Simulation summary

cubic BP by PBE+D3(BJ) → volume 11 Å³ per atom; vs measured: volume 11.68 Å³/atom (diffraction)
orthorhombic ordered Mg₇Al₀.₅Ga₀.₅ (#38), +3% shear strain between [100] and [001] by r2SCAN → DOS within ~0.4 eV of EF 0.357 states/eV per atom
rhombohedral ordered KCl₀.₅Br₀.₅ (#166), +1% biaxial strain in the (0001) plane, other dimensions held by PBEsol → electron effective mass m* 0.40 m0
cubic CaSO₄ (#216) by PBE → density 1.456 g/cm3, mean nearest-neighbour distance 1.608 Å, lattice constant a 8.532 Å, mean bond length between the Ca site and its 4 nearest neighbours 2.207 Å; vs measured: CaSO4 (anhydrite, Cmcm): density 2.93 g/cm³ (given as specific gravity)
InTe, freestanding sheet, on the lattice of InSe by LDA → ionization potential (IP) 5.2 eV
trigonal Cd₃Hg₃Be₅ZnS₁₂ (#157) by r2SCAN → volume 20 Å³ per atom
tetragonal Pt₂CuAl (#123), +3% uniaxial strain along [110], other dimensions held by LDA → mean nearest-neighbour distance 2.636 Å, shortest center-to-vertex distance in the Al coordination polyhedron 2.636 Å, longest center-to-vertex distance in the Al coordination polyhedron 2.848 Å
CsCl-type CoAl by r2SCAN → DOS within ~0.2 eV of EF 0.379 states/eV per atom, Fermi-surface average of vF 3.153 10⁵ m/s